First-principles data

Compound  Symmetry  System  Theory  Result  measured
LiGaSi$_{2}$O$_{6}$ clinopyroxene  C2/c  -  r²SCAN  V/N 10 Å³/atom  volume = 10.13 Å³/atom (343 K, diffraction)
KBH4  P42/nmc  -  r²SCAN  computed electronic band gap 6.5 eV  -
Ra$_{2}$RuH$_{6}$  Fm$\bar{3}$m  -  HSE  computed min. direct gap 3.37 eV  -
Fe$_{2}$Cr$_{2}$O$_{9}$  R$\bar{3}$  -  r2SCAN+U  V/N 18 Å³/atom  -
Tl$_{2}$HgGeS$_{4}$  I$\bar{4}$2m  -  r2SCAN+rVV10  V/N 25 Å³/atom  -
NaTl2LuF6  Fm-3m  -  r²SCAN  r2SCAN high-frequency relative permittivity 2.73  -
Li2CaMo2N4  R-3m  -  r²SCAN  net magnetization 0.0 μB/atom  -
Gd$_{3}$Mg  I4/mmm  -  GGA-PBE  E$_{form}$ 0.0 eV per atom  -
GdHg$_{2}$Tl  Fm$\bar{3}$m  -  r²SCAN  E$_{form}$ -0.3 eV per atom  -
ZnF$_{2}$  P4$_{2}$/nmc  -  rev-vdW-DF2  mass density 4.96 g cm⁻³; energy relative to competing phases 58 meV atom⁻¹  ZnF2 (tetragonal, P42/mnm): density = 4.95 g/cm³
EuCu$_{2}$  Imma  -  r²SCAN  V/N 19 Å³/atom  -
MgIn$_{2}$Se$_{4}$  C2/m  gap: G0W0, wavelength: 589, thickness: 500  an independent-particle absorption spectrum (r2SCAN+rVV10, shifted to G0W0's gap)  computed absorption onset relative to the band gap 0.22 eV; optical constant n at 589 nm 2.63; 589 nm birefringence 0.075  -
LiMn$_{2}$F$_{6}$  Pc  -  PBE+U  mass density 3.45 g cm⁻³  -
HfTiTe  C2/m  -  r2SCAN+rVV10  E$_{form}$ -0.5 eV per atom  -
SnTe  R3m  -  r²SCAN  net magnetization 0.0 μB/atom  -
CaTh$_{2}$I$_{6}$  C2/m  -  r2SCAN+rVV10  energy relative to competing phases 20 meV atom⁻¹  -